Relaxed structures from a DFT study of Cd on Si's site in Si2CN4 (Aea2)

They can include metastable forms and reference structures, such as a clean host or a free molecule. Learned potentials proposed many of the starting structures, and made any amorphous part.

A periodic cell (12 C, 1 Cd, 48 N and 23 Si atoms, charge +3, net moment 1 μB), relaxed in DD-RSH-CAM with forces of up to 0.45 eV/Å left:
84
Lattice="10.9346 0 0 5.4673 -6.963 -7.2743 5.4673 6.963 -7.2743" pbc="T T T"
C 16.343 0.077 -14.352
C 19.143 0.056 -11.961
N 18.879 1.215 -11.988
N 19.439 -1.103 -11.901
N 13.738 -1.238 -11.816
Si 13.156 2.594 -11.593
C 13.633 -0.112 -11.494
N 11.55 3.027 -11.334
N 13.514 1.044 -11.159
Si 7.717 -4.114 -9.779
Si 10.429 -2.908 -9.798
Si 16.903 2.858 -9.766
Si 13.181 -4.147 -9.689
Si 15.841 -2.718 -9.74
Si 8.688 4.187 -9.725
Si 14.148 4.189 -9.674
Si 11.352 2.792 -9.63
N 16.294 -1.146 -9.459
C 16.457 0.038 -9.521
N 16.631 1.21 -9.544
N 10.995 1.06 -9.329
C 10.733 -0.063 -9.15
N 17.073 -3.803 -9.094
N 11.644 -3.783 -8.991
N 8.917 -3.17 -9.009
N 12.899 3.196 -8.978
N 7.435 3.289 -8.965
N 15.643 3.733 -8.965
N 14.37 -3.136 -8.947
N 10.431 -1.269 -8.95
N 10.158 3.752 -8.92
Si 9.317 -2.115 -7.721
Cd 15.953 -4.979 -7.55
Si 11.455 -4.099 -7.297
Si 14.188 -2.715 -7.253
Si 7.641 2.905 -7.315
Si 13.073 2.855 -7.282
Si 15.823 3.973 -7.302
Si 10.357 4.221 -7.273
N 16.179 5.711 -7.16
C 16.217 6.846 -7.233
N 13.765 -1.101 -7.1
C 8.104 0.101 -7.081
C 13.602 0.072 -7.078
N 8.009 1.269 -7.083
N 10.701 5.864 -7.101
N 11.013 -5.698 -7.009
N 8.21 -1.109 -7.04
N 13.416 1.248 -7.026
N 8.202 -5.627 -6.945
N 12.942 -3.709 -6.56
N 10.238 -3.033 -6.609
N 14.323 3.806 -6.554
N 15.626 -3.163 -6.494
N 6.139 3.152 -6.52
N 11.584 3.269 -6.538
N 8.845 3.844 -6.526
N 7.907 -4.888 -6.223
Si 13.099 -4.088 -4.894
Si 4.907 -2.861 -4.872
Si 10.335 -2.725 -4.901
Si 6 2.726 -4.856
Si 11.463 2.87 -4.875
Si 14.202 4.217 -4.888
Si 8.7 4.093 -4.845
N 10.546 -1.082 -4.623
C 5.488 -0.076 -4.599
C 10.847 0.076 -4.638
N 5.605 1.119 -4.599
N 11.126 1.234 -4.61
N 5.377 -1.26 -4.543
N 11.573 -3.682 -4.155
N 12.984 3.265 -4.152
N 4.815 3.808 -4.173
N 3.4 -3.2 -4.084
N 8.845 -3.192 -4.081
N 7.515 3.099 -4.102
N 10.222 3.805 -4.114
C 2.735 0.037 -2.329
N 2.506 1.21 -2.347
N 2.947 -1.126 -2.238
N 8.336 -1.147 -2.174
C 8.252 0.036 -2.141
N 8.225 1.233 -2.02

A periodic cell (12 C, 48 N and 24 Si atoms), relaxed in HSE06 with forces of up to 0.14 eV/Å left:
84
Lattice="10.9346 0 0 5.4673 -6.963 -7.2743 5.4673 6.963 -7.2743" pbc="T T T"
C 10.934 0 -14.316
C 16.393 -0.001 -14.32
N 13.831 -1.19 -11.86
N 19.337 -1.19 -11.855
C 13.669 -0.003 -11.887
C 19.132 -0.01 -11.885
N 13.508 1.185 -11.862
N 18.927 1.171 -11.863
Si 7.67 -4.158 -9.697
Si 13.135 -4.153 -9.696
Si 10.4 -2.829 -9.698
Si 15.872 -2.829 -9.692
Si 11.466 2.808 -9.691
Si 16.929 2.806 -9.695
Si 8.726 4.13 -9.693
Si 14.199 4.141 -9.69
N 10.745 -1.192 -9.458
C 10.929 -0.008 -9.469
C 16.397 -0.011 -9.463
N 16.23 -1.199 -9.425
N 11.112 1.177 -9.43
N 16.563 1.175 -9.448
N 11.626 -3.777 -8.94
N 17.093 -3.794 -8.945
N 8.89 -3.197 -8.943
N 14.361 -3.202 -8.943
N 7.51 3.162 -8.943
N 12.98 3.173 -8.943
N 10.242 3.77 -8.943
N 15.711 3.769 -8.943
Si 5.987 -4.146 -7.268
Si 11.459 -4.146 -7.268
Si 8.724 -2.828 -7.271
Si 14.188 -2.82 -7.274
Si 7.674 2.806 -7.267
Si 13.146 2.818 -7.267
Si 10.403 4.14 -7.27
Si 15.88 4.141 -7.271
N 13.776 -1.193 -7.054
N 5.58 -5.769 -7.007
N 11.084 -5.775 -7.016
N 8.325 -1.204 -7.024
C 8.197 -0.01 -7.043
C 13.66 0.001 -7.047
N 8.063 1.181 -7.012
N 13.541 1.195 -6.991
N 5.341 5.77 -7.027
N 10.765 5.774 -7.024
N 7.505 -3.797 -6.521
N 12.973 -3.789 -6.518
N 10.239 -3.18 -6.518
N 15.707 -3.167 -6.521
N 6.159 3.17 -6.52
N 11.628 3.18 -6.522
N 8.891 3.777 -6.519
N 14.363 3.79 -6.519
Si 7.667 -4.15 -4.845
Si 13.124 -4.157 -4.844
Si 4.925 -2.826 -4.839
Si 10.396 -2.817 -4.842
Si 6.006 2.805 -4.847
Si 11.466 2.816 -4.847
Si 8.734 4.144 -4.844
Si 14.204 4.138 -4.842
N 5.252 -1.192 -4.56
N 10.757 -1.187 -4.582
C 5.464 -0.013 -4.608
C 10.929 -0.001 -4.617
N 5.675 1.167 -4.605
N 11.1 1.185 -4.602
N 6.152 -3.789 -4.094
N 11.616 -3.781 -4.093
N 3.418 -3.207 -4.091
N 8.88 -3.177 -4.095
N 7.514 3.182 -4.094
N 12.977 3.18 -4.094
N 4.778 3.755 -4.095
N 10.247 3.778 -4.093
N 2.879 -1.205 -2.167
C 2.727 -0.015 -2.2
C 8.197 -0.01 -2.187
N 2.57 1.173 -2.183
N 8.01 1.173 -2.189
N 8.38 -1.195 -2.134

A periodic cell (12 C, 1 Cd, 48 N and 23 Si atoms, charge +4), relaxed in HSE06 with forces of up to 0.16 eV/Å left:
84
Lattice="10.9346 0 0 5.4673 -6.963 -7.2743 5.4673 6.963 -7.2743" pbc="T T T"
C 16.501 0.014 -14.321
C 10.89 -0.209 -14.012
N 13.696 1.139 -12.381
C 13.729 -0.068 -12.178
N 13.791 -1.225 -11.95
N 18.946 1.219 -11.891
C 19.169 0.035 -11.772
N 19.404 -1.136 -11.702
N 11.687 3 -11.374
Si 13.19 -4.169 -9.753
Si 10.465 -2.934 -9.762
Si 15.816 -2.64 -9.718
Si 11.476 2.755 -9.651
Si 16.982 2.942 -9.732
Si 14.221 4.117 -9.705
Si 8.814 4.245 -9.749
Si 7.674 -4.106 -9.525
C 16.402 0.131 -9.505
N 16.654 1.293 -9.548
N 16.141 -1.044 -9.418
N 11.109 1.036 -9.378
C 10.833 -0.087 -9.15
N 11.692 -3.829 -8.974
N 14.34 -3.124 -8.991
N 13.013 3.122 -8.953
N 7.563 3.304 -8.999
N 10.292 3.761 -8.954
N 8.974 -3.179 -8.934
N 10.521 -1.286 -8.902
N 15.714 3.82 -8.946
N 17.066 -3.48 -8.673
Si 9.411 -2.145 -7.649
N 6.058 -3.484 -7.376
Si 11.56 -4.141 -7.282
Si 14.25 -2.674 -7.349
Si 7.7 2.859 -7.34
Si 10.435 4.157 -7.27
N 8.109 1.21 -7.171
Si 13.19 2.879 -7.23
Si 15.957 4.123 -7.244
Cd 14.143 -5.806 -7.116
N 10.711 5.834 -7.073
N 11.45 -5.803 -6.972
C 8.201 0.043 -7.044
C 13.741 0.078 -6.957
N 5.743 5.606 -7.006
N 8.314 -1.172 -6.892
N 13.9 -1.119 -6.921
N 13.561 1.253 -6.941
N 15.928 -3.074 -6.72
N 13.148 -3.781 -6.559
N 10.39 -3.078 -6.579
N 6.167 3.008 -6.573
N 5.163 -6.033 -6.451
N 11.683 3.26 -6.481
N 8.93 3.762 -6.54
N 14.387 3.882 -6.489
Si 5.11 -2.87 -4.892
Si 10.441 -2.739 -4.885
Si 6.035 2.715 -4.894
Si 8.755 4.087 -4.878
Si 13.209 -4.072 -4.819
Si 11.514 2.863 -4.8
Si 14.221 4.178 -4.781
N 5.608 -1.293 -4.661
Si 7.786 -4.363 -4.571
N 10.592 -1.098 -4.595
C 5.618 -0.089 -4.617
C 10.88 0.07 -4.601
N 11.133 1.238 -4.569
N 5.652 1.105 -4.515
N 3.569 -3.155 -4.162
N 11.7 -3.636 -4.134
N 8.946 -3.263 -4.119
N 7.556 3.099 -4.142
N 4.861 3.782 -4.141
N 10.269 3.826 -4.073
N 12.978 3.25 -3.949
N 8.259 -1.211 -2.36
N 3.049 -1.064 -2.296
C 8.206 -0.031 -2.299
C 2.692 0.071 -2.144
N 8.179 1.177 -2.069
N 2.34 1.214 -1.957

A periodic cell (12 C, 1 Cd, 48 N and 23 Si atoms, charge +4), relaxed in DD-RSH-CAM with forces of up to 0.16 eV/Å left:
84
Lattice="10.9346 0 0 5.4673 -6.963 -7.2743 5.4673 6.963 -7.2743" pbc="T T T"
C 16.507 0.018 -14.337
C 10.828 -0.231 -14.028
N 13.654 1.132 -12.278
C 13.73 -0.071 -12.113
N 13.829 -1.222 -11.925
N 18.939 1.206 -11.913
C 19.178 0.03 -11.8
Si 13.255 2.602 -11.778
N 19.425 -1.132 -11.748
N 11.69 3.033 -11.349
Si 10.472 -2.938 -9.759
Si 13.192 -4.168 -9.748
Si 15.813 -2.643 -9.713
Si 16.985 2.927 -9.727
Si 14.229 4.118 -9.683
Si 8.805 4.254 -9.742
N 16.689 1.27 -9.574
Si 11.462 2.772 -9.635
Si 7.684 -4.094 -9.517
N 16.134 -1.043 -9.457
C 16.415 0.121 -9.533
N 11.108 1.038 -9.37
C 10.839 -0.081 -9.162
N 11.7 -3.818 -8.967
N 14.347 -3.138 -8.984
N 7.551 3.326 -8.988
N 8.987 -3.169 -8.926
N 10.534 -1.281 -8.926
N 12.994 3.147 -8.939
N 10.276 3.764 -8.933
N 15.706 3.768 -8.93
N 17.062 -3.469 -8.661
Si 9.444 -2.126 -7.659
N 6.034 -3.478 -7.38
Si 14.243 -2.683 -7.351
Si 11.563 -4.134 -7.28
Si 7.703 2.881 -7.333
Si 10.431 4.166 -7.254
N 8.116 1.239 -7.188
Si 13.173 2.864 -7.222
Si 15.94 4.093 -7.237
Cd 14.07 -5.839 -7.111
C 8.243 0.084 -7.071
N 10.715 5.848 -7.083
N 11.465 -5.806 -7
N 13.895 -1.122 -6.969
C 13.71 0.063 -6.998
N 13.503 1.226 -6.984
N 5.672 5.589 -7.017
N 8.382 -1.12 -6.924
N 15.916 -3.079 -6.721
N 10.398 -3.071 -6.575
N 6.182 3.029 -6.558
N 5.107 -6.063 -6.478
N 13.144 -3.777 -6.549
N 11.679 3.272 -6.466
N 8.931 3.775 -6.523
N 14.386 3.825 -6.469
Si 5.102 -2.866 -4.888
Si 10.447 -2.736 -4.878
Si 6.043 2.717 -4.89
Si 8.758 4.088 -4.863
Si 13.209 -4.079 -4.814
Si 11.513 2.858 -4.789
Si 14.221 4.167 -4.776
N 5.566 -1.283 -4.679
N 10.607 -1.095 -4.614
C 5.618 -0.088 -4.641
C 10.903 0.064 -4.617
N 11.171 1.222 -4.587
N 5.694 1.097 -4.55
N 11.704 -3.637 -4.126
N 8.957 -3.263 -4.093
N 3.568 -3.17 -4.149
N 7.548 3.12 -4.128
N 4.851 3.754 -4.128
N 10.26 3.796 -4.056
N 12.965 3.273 -3.933
N 8.315 -1.201 -2.341
N 3.058 -1.052 -2.297
C 8.23 -0.029 -2.3
C 2.708 0.081 -2.16
N 8.165 1.173 -2.091
N 2.367 1.222 -1.994

A periodic cell (12 C, 1 Cd, 48 N and 23 Si atoms, charge -3, net moment 1 μB), relaxed in DD-RSH-CAM:
84
Lattice="10.9346 0 0 5.4673 -6.963 -7.2743 5.4673 6.963 -7.2743" pbc="T T T"
C 10.77 -0.303 -13.902
N 10.572 0.753 -13.419
N 19.377 -1.156 -11.962
N 13.797 -1.121 -11.92
C 19.132 0.013 -11.949
C 13.65 0.064 -11.856
N 18.873 1.17 -11.867
N 13.485 1.236 -11.719
Si 7.695 -4.152 -9.789
Si 13.173 -4.099 -9.718
Si 15.911 -2.863 -9.746
Si 10.428 -2.802 -9.727
Si 16.952 2.784 -9.739
Si 11.464 2.882 -9.736
Si 8.716 4.128 -9.69
Si 14.247 4.173 -9.696
N 10.726 -1.132 -9.552
C 10.941 0.042 -9.556
N 16.26 -1.208 -9.499
C 16.443 -0.037 -9.547
N 16.626 1.143 -9.545
N 11.152 1.217 -9.512
N 17.099 -3.891 -9.233
N 11.67 -3.725 -8.972
N 8.931 -3.217 -8.985
N 14.398 -3.177 -8.955
N 12.966 3.272 -8.968
N 15.715 3.673 -8.956
N 10.228 3.784 -8.951
N 7.504 3.155 -8.944
Si 11.485 -4.185 -7.284
Si 8.781 -2.875 -7.284
Si 14.17 -2.716 -7.284
N 13.522 -1.127 -7.295
Si 7.709 2.776 -7.281
Si 13.12 2.881 -7.303
Si 15.934 4.034 -7.296
Si 10.405 4.277 -7.29
Cd 5.807 -4.535 -7.237
C 13.501 0.056 -7.207
N 8.416 -1.2 -7.142
C 8.284 -0.024 -7.127
N 8.164 1.167 -7.073
N 13.462 1.245 -7.091
N 5.552 5.571 -7.115
N 11.11 -5.754 -6.952
N 10.7 5.858 -6.955
N 10.339 -3.095 -6.56
N 11.63 3.266 -6.554
N 8.881 3.802 -6.557
N 14.399 3.766 -6.566
N 7.709 -3.812 -6.466
N 13 -3.755 -6.541
N 15.592 -2.817 -6.457
N 6.174 3.019 -6.533
Si 7.711 -4.083 -4.851
Si 13.146 -4.141 -4.882
Si 10.438 -2.773 -4.882
Si 11.484 2.891 -4.886
Si 8.739 4.223 -4.902
Si 14.249 4.17 -4.911
Si 4.891 -2.728 -4.834
Si 6.044 2.805 -4.841
C 10.958 0.056 -4.681
N 11.135 1.233 -4.703
N 10.778 -1.123 -4.62
N 5.737 1.194 -4.488
C 5.455 0.036 -4.438
N 5.177 -1.113 -4.33
N 13.039 3.208 -4.197
N 10.235 3.832 -4.164
N 6.179 -3.67 -4.114
N 11.652 -3.724 -4.107
N 3.423 -3.235 -4.06
N 8.948 -3.133 -4.079
N 7.54 3.244 -4.117
N 4.813 3.789 -4.135
C 2.754 -0.022 -2.282
N 2.656 1.161 -2.347
N 8.076 1.21 -2.262
N 2.834 -1.212 -2.196
N 8.513 -1.133 -2.153
C 8.281 0.037 -2.219
C 5.481 0.046 -0.165

A periodic cell (12 C, 1 Cd, 48 N and 23 Si atoms, charge -4), relaxed in r2SCAN with forces of up to 0.18 eV/Å left:
84
Lattice="10.9346 0 0 5.4673 -6.963 -7.2743 5.4673 6.963 -7.2743" pbc="T T T"
C 10.706 -0.242 -13.78
N 10.434 0.839 -13.33
N 19.302 -1.204 -11.947
N 13.806 -1.11 -11.86
C 19.061 -0.02 -11.915
C 13.672 0.097 -11.837
N 18.793 1.149 -11.798
N 13.529 1.29 -11.733
Si 7.688 -4.172 -9.786
Si 10.407 -2.79 -9.754
Si 11.488 2.869 -9.764
Si 13.166 -4.201 -9.693
Si 15.903 -2.863 -9.747
Si 16.895 2.833 -9.713
Si 8.719 4.09 -9.705
N 10.616 -1.122 -9.595
C 10.884 0.05 -9.599
Si 14.153 4.351 -9.64
N 16.274 -1.202 -9.463
C 16.383 -0.003 -9.484
N 11.132 1.225 -9.546
N 16.484 1.204 -9.441
N 17.084 -3.914 -9.235
N 11.669 -3.624 -9.003
N 8.907 -3.208 -9.007
N 14.393 -3.185 -8.979
N 7.498 3.129 -8.962
N 13.005 3.15 -9.006
N 10.22 3.724 -8.984
N 15.721 3.841 -8.971
N 11.3 5.74 -7.498
Si 11.541 -4.239 -7.373
Si 10.537 4.31 -7.375
N 11.298 -5.871 -7.315
Si 8.796 -2.892 -7.299
Si 14.161 -2.726 -7.312
N 13.421 -1.169 -7.344
Si 7.76 2.824 -7.288
Si 13.138 2.848 -7.327
Si 15.943 4.095 -7.293
Cd 5.753 -4.557 -7.237
C 13.47 0.024 -7.194
N 8.529 -1.185 -7.12
C 8.382 0.009 -7.1
N 8.263 1.218 -7.035
N 13.497 1.219 -6.998
N 5.586 5.609 -6.909
N 10.34 -3.222 -6.568
N 6.198 3.034 -6.565
N 11.632 3.2 -6.569
N 14.405 3.761 -6.582
N 8.93 3.925 -6.6
N 7.674 -3.789 -6.487
N 13.018 -3.782 -6.54
N 15.605 -2.728 -6.489
Si 13.114 -4.158 -4.879
Si 7.713 -4.019 -4.853
Si 10.416 -2.796 -4.894
Si 6.071 2.814 -4.865
Si 11.478 2.872 -4.896
Si 14.244 4.135 -4.925
Si 8.754 4.234 -4.906
Si 4.877 -2.712 -4.85
N 10.873 -1.163 -4.7
C 10.957 0.041 -4.689
N 11.059 1.242 -4.641
N 5.697 1.211 -4.512
C 5.431 0.039 -4.418
N 5.147 -1.12 -4.256
N 13.05 3.145 -4.208
N 4.827 3.801 -4.166
N 10.276 3.893 -4.189
N 11.61 -3.763 -4.106
N 6.163 -3.666 -4.144
N 3.4 -3.24 -4.089
N 8.908 -3.024 -4.07
N 7.581 3.197 -4.138
C 2.764 -0.047 -2.251
N 2.68 1.154 -2.304
N 2.835 -1.25 -2.156
N 7.929 1.173 -2.077
N 8.198 -1.125 -1.909
C 7.588 0.001 -1.598
C 6.303 -0.037 -0.525
